geikielite (magnesium titanium trioxide) by DFT (PBE) => atomic volume 10.5 Å^3/atom; vs measured: volume = 10.25 Å³/atom (diffraction)
K2PdF4 in P4/mmm by PET-MAD-S 1.6 (machine-learned potential) => lowest zone-centre optic mode frequency (negative when imaginary) 112.5 cm^-1